Computed values

Within hybrid DFT (HSE06), the (11-20) surface of Ga3Al2PSb4 in R3m (4.2 Å film) is found to have an ionization potential of 5.53 eV.

Cr substituting for W (site 2 of 3) in W3MoSe3Te5 in Cm (1 in 6) was studied in OFR2, where its computed widest gap near the Fermi level equals 0.742 eV and its computed gap between filled and empty levels equals 0.742 eV.

MgLaRhSi2 in I-4m2 was studied in EV93, where its density of states within about 0.4 eV of the Fermi level equals 0.489 states/eV per atom.

Na3CuHg2Ge2S8 in C2 was studied in DFT (r2SCAN), where its hole mass (harmonic mean over directions) equals 0.823 m_e and its energy of mixing from Na2HgGeS4 and Cu2HgGeS4 in the I-42m structure equals 24.83 meV/atom.

Within DFT-PBEsol, a neutral vacancy on the Pd sublattice in CoPdGe$_4$ in R$\bar{3}$m, rhombohedral (24-atom simulation cell) (remark: doubtful: it relaxed to a cell whose proportions differ from the given one's by over 8%) is found to have a density of states within about 0.4 eV of the Fermi level of 0.433 states/eV per atom.

Within DFT (r2SCAN), ZnSe in Cmc2$_1$, orthorhombic is found to have a volume of 22.8 Å³ per atom. As measured, ZnSe (F-43m) has a volume of 22.55 Å³/atom (diffraction).

Within DFT-PBEsol, a neutral Te-on-S antisite defect in In$_2$GeSTe$_2$ in P3m1, trigonal (24-atom simulation cell) is found to have a density of states within about 0.4 eV of the Fermi level of 0.403 states/eV per atom.

Within MACE-MPA-0 (machine-learned potential), V$_6$CoPd in Pm$\bar{3}$, cubic is found to have an energy of mixing from V3Co and V3Pd in the Pm-3n structure of 8.719 meV/atom.

Within DFT (r2SCAN), a Zr dopant on a Ti site in Hf$_2$TiGeO$_8$ in Pmmm, orthorhombic (substituted fraction x = 1/4) is found to have a substitution energy of -0.98 eV.

A neutral Ga-on-Cr antisite defect (site 1 of 2) in Cr$_4$AuGaC$_2$ in P$\bar{6}$m2, hexagonal (32-atom simulation cell) was studied in GAM (remark: doubtful), where its spin polarisation near the Fermi level equals 35.48 %, its net spin moment of the cell equals 15.81 μB and its largest spin moment on one atom equals 1.821 μB.

A neutral Pd interstitial in MgPd4As2 in P1 (28-atom cell) was studied in DFT-PBEsol, where its largest shift of a host atom equals 1.110 Å.

Within DFT (LDA), Al substituting for Zn (site 1 of 4) in Cd4Zn4S7Te in Pm (1 in 8) (remark: doubtful: it includes the strain energy of another functional's geometry) is found to have a substitution energy of 0.36 eV.

Within DFT (r2SCAN), a (11$\bar{2}$0)-oriented Sr$_4$HgPb$_2$ surface in R$\bar{3}$m, rhombohedral (d$_{slab}$ = 8.5 Å) is found to have an ionization potential of 3.04 eV.

a (110)-oriented KBaHgSb surface in F$\bar{4}$3m, cubic (d$_{slab}$ = 14.4 Å) was studied in hybrid DFT (HSE06), where its surface energy equals 0.34 J/m².

Sc3Hf2NbN6 in C2/m was studied in DFT-PBEsol, where its bulk modulus equals 253 GPa.

A neutral Al-on-Ti antisite (next to 8 Al, 1 Ta and 3 Ti) in Ti5TaAl6 in Cmmm (36-atom cell) was studied in r²SCAN+SOC, where its density of states within about 0.4 eV of the Fermi level equals 0.671 states/eV per atom.

A neutral As-on-Mn antisite defect (site 1 of 2) in LiMnAsO$_5$ in P$\bar{1}$, triclinic (32-atom supercell, referenced to the pure elements) was studied in mBEEF (remark: doubtful: it includes the strain energy of another functional's geometry), where its formation energy equals 2.14 eV.

The (101) surface of Y5Au4Al in P4/mmm (10.5 Å film) was studied in hybrid DFT (HSE06), where its computed band gap equals 0.00 eV.

A sheet of 1T-Ta$_2$CS$_2$ in P$\bar{3}$m1, trigonal (3L) was studied in r²SCAN+D3(BJ), where its work function equals 5.50 eV.

Within HISS, a sheet of SbSeCl in C2/m, monoclinic (4L) is found to have a computed smallest direct gap of 1.983 eV and a hole mass (harmonic mean over directions) of 0.550 m_e.

a (100)-oriented Pb$_7$Se$_6$Te surface in C2/m, monoclinic (d$_{slab}$ = 13.6 Å) was studied in DFT (r2SCAN), where its surface energy equals 0.29 J/m².

Within rev-vdW-DF2, the neutral Nb self-interstitial in NbTe$_5$ in Cmcm, orthorhombic (36-atom host supercell, Nb-rich regime) (remark: doubtful: it includes the strain energy of another functional's geometry) is found to have a formation energy of 0.42 eV.

a (11$\bar{2}$0)-oriented LiSnBr$_3$ surface in R3c, rhombohedral (d$_{slab}$ = 3.6 Å) was studied in rev-vdW-DF2, where its ionization potential equals 6.67 eV.

ordered Au$_2$Si$_{0.5}$Ge$_{0.5}$O$_3$ in P1, triclinic was studied in DFT (r2SCAN), where its density equals 9.177 g/cm³, its lattice constant c equals 6.584 Å and its mean distance from Si to its 4 nearest neighbours equals 1.639 Å.

A neutral vacancy on the As sublattice (site 1 of 5) in ordered Ga$_{0.75}$Al$_{0.25}$P$_{0.375}$As$_{0.625}$ in Pm, monoclinic (32-atom simulation cell) was studied in DFT (LDA) (remark: doubtful), where its net spin moment of the cell equals 0.002 μB and its largest spin moment on one atom equals 0.000 μB.

The (010) surface of Rb2LiVS4 in Fddd (6.5 Å film) was studied in DFT (r2SCAN), where its surface energy equals 0.21 J/m².

The (010) surface of TaNb2W2Mo in Cmmm (11.4 Å film) was studied in DFT-PBEsol, where its density of states within about 0.2 eV of the Fermi level equals 0.809 states/eV per atom.

Within SevenNet-0 (machine-learned potential), SrLa$_2$ in P$\bar{3}$m1, trigonal is found to have a lowest optical phonon at the zone centre (negative if imaginary) of 24.16 cm⁻¹.

Within hybrid DFT (HSE06), a neutral vanadium-on-Nb antisite defect (site 1 of 2) in Ta$_4$Nb$_3$VC$_8$ in P2/m, monoclinic (32-atom simulation cell) is found to have a density of states within about 0.4 eV of the Fermi level of 0.313 states/eV per atom.

Within PBEsol+SOC, UBN in Cmcm, orthorhombic is found to have a density of states within about 0.2 eV of the Fermi level of 1.585 states/eV per atom.

Within Hartree-Fock, a Cl dopant on an O site in LaVO$_4$ in I4$_1$/a, tetragonal (6.25% Cl substitution) is found to have a net spin moment of the cell of 1 μB and a largest spin moment on one atom of 0.854 μB.

A Li dopant on a Pd site in Ca$_2$PtPd in Fm$\bar{3}$m, cubic (substituted fraction x = 1/8) was studied in DFT (r2SCAN), where its lattice constant a equals 6.978 Å, its mean distance from the doped site to its 8 nearest neighbours equals 3.103 Å and its change in volume per atom equals 1.061 %.